crystal; space group; system; method; remark; result; experiment
SiO2; I-42d; -; DD-RSH-CAM; -; "calculated largest energy gap near the Fermi level 11.26 eV; calculated HOMO-LUMO gap 11.26 eV"; SiO2 (phase not stated): band gap 9.0 eV (indirect)
MgCd5S4Te2; Cm; V_Cd^{0} (site 3 of 5), supercell size: 36 atoms; HSE06 hybrid DFT; doubtful: a hybrid seldom loses a moment, so this one has probably kept a false state from its start; "calculated largest energy gap near the Fermi level 1.234 eV; total spin moment per cell 0.000 μ_B; largest local magnetic moment (spin contribution) 0.002 μ_B"; -
monoclinic wolframite scandium orthoniobate; -; Ba_Sc, 1 out of 4; HSE06 hybrid DFT; -; "calculated largest energy gap near the Fermi level 2.471 eV; calculated HOMO-LUMO gap 2.007 eV; total spin moment per cell 1 μ_B; largest local magnetic moment (spin contribution) 0.494 μ_B"; undoped ScNbO4 (monoclinic wolframite-type, P2/c): band gap 4.8 eV (powder, UV-vis diffuse reflectance)
ZrRuI6; P31m; -; HSE06+D3(BJ); -; "calculated largest energy gap near the Fermi level 2.178 eV; calculated HOMO-LUMO gap 2.178 eV"; -
Cs2Y2S3Te; P3m1; -; SG4; -; "calculated largest energy gap near the Fermi level 0.755 eV; calculated HOMO-LUMO gap 0.755 eV"; -
rock-salt InN; Fm-3m; -; DD-r²SCANH; -; "calculated largest energy gap near the Fermi level 1.118 eV; calculated HOMO-LUMO gap 1.118 eV"; InN (wurtzite, P63mc): band gap 0.7 eV (298 K, approximate)
BaMo6Te6; P-6; Sn substituting for Mo (site 1 of 2), 1 in 12; HSE06 hybrid DFT; -; "calculated largest energy gap near the Fermi level 0.516 eV; calculated HOMO-LUMO gap 0.516 eV"; -
RbCrC2O6; R-3; V_C^{0}, supercell size: 40 atoms; HSE06 hybrid DFT; doubtful; calculated largest energy gap near the Fermi level 1.159 eV; -